First-principles data

15R-zinc sulphide (#160), uniaxial strain ∥ [112̄0]: -1.2% by PBEsol => electron effective mass 0.17 mₑ [measured: unstrained ZnS (phase not stated): electron mass 0.28 m_e (300 K)]
yttrium tantalate (#4), under biaxial strain of +2.4% in the (001) plane, other dimensions fixed by PBE => electron effective mass 1.55 mₑ
ordered InSe₀.₅S₀.₅ (#187), +1% (0001) biaxial strain by vdW-DF-C09 (remark: doubtful: the gap is so narrow that the bands may be inverted) => electron effective mass 0.06 mₑ
orthorhombic lanthanum dititanate (#36), +1% (001) biaxial strain by r2SCAN => electron effective mass 1.47 mₑ
WMoS₃Se (#156) by LDA => electron effective mass 0.63 mₑ
wurtzite GaP (P63mc), -0.8% biaxial strain in the (10-10) plane by GLLB-SC => electron effective mass 0.19 mₑ [measured: unstrained GaP (zincblende, F-43m): electron mass 0.35 m_e]
lead scandium niobate (#123) by PBE (remark: doubtful) => electron effective mass 0.45 mₑ
pyrite-type MgTe2 (Pa-3), +3% biaxial strain in the (111) plane, other dimensions held by PBEsol (remark: doubtful) => electron effective mass 0.51 mₑ
Na₂YAuCl₆ (#225), under 6 GPa by PBE => electron effective mass 0.44 mₑ
ordered Ga₀.₅Al₀.₅P (#115), under biaxial strain of +1% in the (001) plane, other dimensions fixed by PBE (remark: doubtful) => electron effective mass 0.19 mₑ
corundum-type gallium(III) oxide, +1.5% (0001) biaxial strain by LDA => electron effective mass 0.21 mₑ [measured: Ga2O3 (alpha (corundum, rhombohedral), R-3c): electron mass 0.297 m_e (film, in the basal plane, infrared ellipsometry)]
BeCd2ZnSe4 (Pm), +0.75% biaxial strain in the (100) plane by PBE+D3 => electron effective mass 0.11 mₑ
Hf₂SnSiO₈ (#35), -1.5% (010) biaxial strain by PBE => electron effective mass 0.48 mₑ
titanium orthosilicate (#51) by PBE (remark: doubtful) => electron effective mass 1.37 mₑ
Li₂TiWO₆ (#146) by PW91 (remark: doubtful) => electron effective mass 2.86 mₑ
ordered Hf₀.₇₅Ti₀.₂₅O₂ (#221) by LDA => electron effective mass 1.41 mₑ
CsRbSnBr₆ (#216), same cell size and shape as CsRbSnI₆ by PBE => electron effective mass 0.71 mₑ
ordered Cd₀.₂Mg₀.₈O (#119), under biaxial strain of -2.4% in the (001) plane, other dimensions fixed by LDA => electron effective mass 0.35 mₑ
BaSr₂Ti₃O₉ (#123) by r2SCAN => electron effective mass 0.62 mₑ
monoclinic zirconium dioxide, +1.6% (010) biaxial strain by rev-vdW-DF2 (remark: doubtful) => electron effective mass 2.98 mₑ
YGaN₂ (#141) by MS2 => electron effective mass 0.41 mₑ
Cs₃MgBr₅ (#140) by LDA => electron effective mass 0.32 mₑ
cubic perovskite PZO by PBE+U => electron effective mass 0.27 mₑ
ordered Mg₀.₅Zn₀.₅O (#46), uniaxial strain ∥ [010]: +1.5% by PBEsol => electron effective mass 0.25 mₑ
InAlGa₂S₆ (#8) by PBEsol => electron effective mass 0.17 mₑ
Ga₂Te₂ClI, 2D form, in-plane εxx = εyy = +3% by PBEsol (remark: doubtful) => electron effective mass 0.23 mₑ
SrPbTi2O6 (P4/mmm), +1.2% biaxial strain in the (001) plane by r2SCAN => electron effective mass 0.69 mₑ
Pb2SnTiO6 (P21/c), +3% biaxial strain in the (001) plane, other dimensions held by PBEsol => electron effective mass 0.47 mₑ
H₄ScNF₄ (#140) by r²SCAN+D3(BJ) => electron effective mass 0.59 mₑ
TaVO₅ (#10), under 20 GPa by r²SCAN+rVV10 (remark: doubtful) => electron effective mass 0.69 mₑ
ordered Cd₀.₂₅Zn₀.₇₅O (#6) by PBEsol (remark: doubtful: the gap is so narrow that the bands may be inverted) => electron effective mass 0.07 mₑ
Zn₃InScO₆ (#160) by r²SCAN+D3(BJ) => electron effective mass 0.26 mₑ